AlAs2Ga (space group P3m1) by AM05 => volume 22.9 Å³/atom
C2SiZr (space group R3m), in the TiSiC2 lattice by DFT-PBE => calculated band gap 0.92 eV
Pb2HgS3 (space group Immm) by DFT (LDA) => lowest optical phonon at the zone centre (negative if imaginary) -26.04 cm⁻¹
InGaAl2N4 (space group P3m1), +2% biaxial strain in the (0001) plane by DFT-r2SCAN => calculated band gap 1.60 eV
CaO6Ru2Sr (space group P4/mmm) by HSE03 (remark: doubtful) => largest spin moment on one atom 1.105 μB
Au3Cu3Sn2 (space group Amm2), uniaxial [100] strain of +4.5%, laterally clamped by DFT-PBEsol => density of states within about 0.2 eV of the Fermi level 0.288 states/eV per atom, uniaxial stress, positive in tension 6.320 GPa
BiBrCaMn (space group Pmm2) by DFT-PBEsol (remark: not the ground state) => net magnetic moment 1.23 μB/atom
N2NbTa (space group P-6m2) by PET-OMat-S (machine-learned potential) => volume 11.0 Å³/atom
CoInNi (space group P63/mmc) by DFT-PBE => volume 14.1 Å³/atom
GeTe, two-dimensional structure, -1.5% equibiaxial in-plane strain by RPBE => ionization energy 4.08 eV
ceria (CeO2) by DFT-PBEsol => calculated band gap 1.91 eV; vs experimental value: band gap = 3.2 eV (cubic)
Al2LaO6Sc (space group I-42m) by DFT-PBEsol => mean electron effective mass 1.28 m_e
GaInO3 (space group R32), (11-20) plane strained biaxially by -1% by PET-OMAD-S (machine-learned potential) => volume 11.1 Å³/atom; vs experimental value: unstrained GaInO3 (P63/mmc): volume = 11.42 Å³/atom (diffraction)
8H-SZn, [0001] axis strained uniaxially by +3% by DFT-r2SCAN (remark: without LO-TO splitting) => highest zone-center phonon frequency 332 cm-1; vs experimental value: unstrained SZn (F-43m): highest zone-centre phonon = 278 cm⁻¹ (at 16 K, by Raman scattering)
AlF4Tl (space group P4/mmm) by DFT-PBEsol (remark: without LO-TO splitting) => highest zone-center phonon frequency 620 cm-1
O6SnSr2Ti (space group P4/mmm) by DFT-PBE => formation energy -2.72 eV/atom
Sr2CoVO6 (space group P4/mmm), at 4 GPa by DFT-PBEsol => volume 10.7 Å³/atom
GeN2Sn (space group Ima2), (010) plane strained biaxially by +1.5% by DFT-PBE => calculated smallest direct gap 1.620 eV
KO6ScZr2 (space group Pmm2) by DFT-PBE (remark: doubtful) => hole mass (harmonic mean over directions) 2.362 m_e
C2SnW (space group P3m1) by MS2 => density of states within about 0.4 eV of the Fermi level 0.410 states/eV per atom
CSi (space group F-43m), in the GeC lattice by WC (remark: doubtful: the pseudopotential, basis or grid may have caused an error) => calculated band gap 1.67 eV; vs experimental value: unstrained CSi (3C, F-43m): band gap = 2.2 eV (bulk)
InLi3 (space group I4/mmm) by PET-MAD-S 1.6 (machine-learned potential) => volume 18.3 Å³/atom
WCrO6, sheet, +3% biaxial strain in its plane by revTPSS (remark: doubtful) => ionization energy 9.05 eV
Ge3Si (space group R3m) by HSEsol (remark: doubtful: the step to a band edge, which was taken from another method's bands, may not hold here) => calculated band gap 0.95 eV
HfSSe (space group P2/m), (100) plane strained biaxially by +1.5% by GW (G0W0 from LDA) => calculated band gap 1.10 eV
O3W (space group P-421m) by DFT-PBE => volume 14.3 Å³/atom; vs experimental value: O3W (P21/c): volume = 13.24 Å³/atom (diffraction)
TiWSi4 (space group Amm2) by DFT-PBE => volume 14.1 Å³/atom
BGdRh3 (space group Pm-3m) by MACE-MPA-0 (machine-learned potential) => volume 15.0 Å³/atom; vs experimental value: volume = 14.64 Å³/atom (diffraction)
Mo2S4SeTaTe, two-dimensional structure by DFT-PBEsol => mean distance to the nearest neighbour 2.451 Å, height between the outermost atoms 3.814 Å, lattice constant a 3.188 Å, lattice constant b 16.96 Å, mean distance from the Ta site to its 4 nearest neighbours 2.420 Å
NiAs-type BiNi by DFT-PBE => resistivity times mean free path, ρλ (in the basal plane) 8.081 10⁻¹⁶ Ω m², resistivity times mean free path, ρλ (along c) 11.07 10⁻¹⁶ Ω m²
Hf3ZrO8 (space group P-4m2), +0.8% biaxial strain in the (100) plane by PET-MAD-S 1.6 (machine-learned potential) => volume 11.3 Å³/atom
CuO4Sn3 (space group R3m), external pressure of 1 GPa by DFT (LDA) (remark: doubtful) => volume 15.5 Å³/atom